compound & symmetry & system & observed & method & remark & result \\
\hline
WSSe & Cm, monoclinic & - & - & vdW-DF-cx & - & hole effective mass m$_{h}$* harmonically averaged over directions 0.770 mₑ \\
LuCr4Al8 & I4/mmm & at 4 GPa & - & DFT-PBEsol & - & theoretical E$_{gap}$ 0.00 eV \\
InGaZnO$_{4}$ & R3m, rhombohedral & -0.75% biaxial strain in the (0001) plane & - & PET-OMAD-S (machine-learned potential) & - & ΔE vs. the undeformed cell 1.149 meV atom⁻¹; direction-averaged in-plane stress σ$_{ip}$ (positive for tension) -2.086 GPa \\
Bi$_{2}$S$_{3}$ & - & sheet, +3% uniaxial strain along a shortest lattice vector & - & PBE+D3 & - & electron affinity (EA) 5.53 eV \\
LiMn$_{2}$InTe$_{4}$ & I-42m, tetragonal & - & - & DFT-PBE & - & E$_{form}$ -0.38 eV atom⁻¹ \\
α-CsPbI$_{3}$ & - & - & - & HSE06@PBE & - & theoretical E$_{gap}$ 1.96 eV \\
SiC & P3m1, trigonal & - & - & non-SCC DFTB (tight binding) & - & energy per atom referenced to the P63mc structure 1.12 meV atom⁻¹ \\
ordered HfS$_{1.75}$Se$_{0.25}$ & P3m1, trigonal & -0.75% biaxial strain in the (0001) plane & - & revPBE & - & conduction-band effective mass 0.49 mₑ \\
TiVO$_{4}$ & P-42$_{1}$m, tetragonal & +2% uniaxial strain along [110] & - & DFT-PBEsol & - & density of states within about 0.4 eV of the Fermi energy 0.388 states/eV per atom; degree of spin polarisation around E$_{F}$ 80.75 %; maximum site-projected spin moment 0.795 μB; ΔE vs. the undeformed cell 4.648 meV atom⁻¹; stress along the uniaxial loading direction (positive for tension) 7.165 GPa \\
LuAlO3 & P63/mmc & - & - & SevenNet-l3i5 (machine-learned potential) & - & E$_{form}$ -3.33 eV atom⁻¹ \\
ordered Mg$_{0.4}$Zn$_{0.6}$O & C2/m, monoclinic & - & - & DFT-PBE & - & smallest first-neighbour distance of zinc 2.139 Å; distance from zinc to the furthest atom in its first coordination sphere 2.203 Å \\
Cu$_{2}$OF$_{2}$ & C2/m, monoclinic & on the lattice of Sn2OF2 & - & DFT (LDA) & - & net magnetization 0.00 Bohr magnetons per atom \\
Ge$_{2}$SiN$_{4}$ & R3m, rhombohedral & +4.5% biaxial strain in the (11-20) plane & - & PBE+D3(BJ) & doubtful & hole effective mass m$_{h}$* harmonically averaged over directions 0.970 mₑ \\
Pb2InNbO6 & Amm2 & -1% biaxial strain in the (100) plane & - & DFT-PBE & - & conduction-band effective mass 0.83 mₑ \\
PbNdV$_{2}$O$_{5}$ & P4/mmm, tetragonal & - & - & DFT-PBEsol & - & E$_{form}$ -2.29 eV atom⁻¹ \\
NbMoSi$_{4}$ & Cmmm, orthorhombic & on the lattice of CoMoSi4 & - & DFT-r2SCAN & - & density of states within about 0.2 eV of the Fermi energy 0.244 states/eV per atom \\
TiPd & R-3m, rhombohedral & - & TiPd (Pm-3m): volume 16.08 Å³/atom (diffraction) & optB88-vdW & - & atomic volume 15.8 Å³ per atom \\
ordered Ge$_{1.5}$Si$_{1.5}$N$_{4}$ & Pm, monoclinic & -0.75% biaxial strain in the (100) plane & - & DFT-PBEsol & - & ΔE vs. the undeformed cell 1.627 meV atom⁻¹; direction-averaged in-plane stress σ$_{ip}$ (positive for tension) -3.002 GPa \\
rock-salt CdS & Fm-3m, cubic & started as Pmmn & CdS (hexagonal, P63mc): formation enthalpy -161.9 kJ/mol & PBE+D3(BJ) & - & E$_{form}$ -0.63 eV atom⁻¹ \\
TiCoAl$_{2}$ & Pmn2$_{1}$, orthorhombic & - & - & PET-OMat-S (machine-learned potential) & - & E$_{form}$ -0.40 eV atom⁻¹ \\
alpha-NiS & P63/mmc & +2.4% biaxial strain in the (0001) plane, other dimensions held & - & DFT-PBE & - & density of states within about 0.2 eV of the Fermi energy 0.722 states/eV per atom; Fermi velocity averaged over the Fermi surface 3.423 10⁵ m/s; ΔE vs. the undeformed cell 14.07 meV atom⁻¹; direction-averaged in-plane stress σ$_{ip}$ (positive for tension) 6.677 GPa \\
MnBi & P6$_{3}$/mmc, hexagonal & spins ferromagnetic & MnBi (P63/mmc): ordered moment 3.5 μB (single crystal, for Mn, 300 K, single-crystal neutron diffraction) & RPBE & - & density of states within about 0.4 eV of the Fermi energy 0.498 states/eV per atom; degree of spin polarisation around E$_{F}$ -5.50 %; maximum site-projected spin moment 3.636 μB \\
SnWO$_{5}$ & I4mm, tetragonal & - & - & DFT-PBE & - & atomic volume 19.0 Å³ per atom \\
orthorhombic perovskite BaTiO$_{3}$ & - & - & a = 3.99, b = 5.669, c = 5.682 Å (diffraction, on the paper's own axes); BaTiO3 (phase not stated): density 6.02 g/cm³ (with 0.45 wt% Fe2O3) & DFT-PBE & - & lattice constant a 3.982 Å; unit cell dimension b 5.808 Å; unit-cell parameter c 5.859 Å; ρ$_{calc}$ 5.715 g/cm3; average nearest-neighbor distance ⟨d$_{NN}$⟩ 2.069 Å \\
Y3Ni13B2 & P6/mmm & - & - & DFT-PBEsol & - & atomic volume 12.3 Å³ per atom \\
rock-salt PbSe & - & +2% biaxial strain in the (111) plane & unstrained PbSe (NaCl type, Fm-3m): zone-centre TO phonon 44 cm⁻¹ (77 K) & DFT-PBE & without LO-TO splitting & ω$_{max}$(Γ) 34 cm⁻¹ \\
Fe$_{3}$TeO$_{6}$ & R3, rhombohedral & - & - & SevenNet-l3i5 (machine-learned potential) & - & atomic volume 11.6 Å³ per atom \\
Sc$_{3}$In$_{3}$AlN$_{7}$ & Cm, monoclinic & +3% biaxial strain in the (001) plane, other dimensions held & - & DFT-PBE & doubtful & hole effective mass m$_{h}$* harmonically averaged over directions 0.825 mₑ \\
GeSnO4 & P21 & - & - & DFT-r2SCAN & - & conduction-band effective mass 0.45 mₑ \\
TiSiO$_{4}$ & F-43m, cubic & - & - & DFT-PBE & doubtful: it includes the strain energy of another functional's geometry & E$_{form}$ -2.85 eV atom⁻¹ \\
Ba$_{3}$Fe$_{2}$O$_{5}$Te & P4/mmm, tetragonal & - & - & DFT-PBEsol & - & density of states within about 0.4 eV of the Fermi energy 0.465 states/eV per atom; degree of spin polarisation around E$_{F}$ -30.04 %; maximum site-projected spin moment 3.347 μB \\
ordered Hf$_{0.25}$Zr$_{0.75}$Si$_{2}$ & Amm2, orthorhombic & - & - & DFT-PBEsol & - & E$_{form}$ -0.74 eV atom⁻¹ \\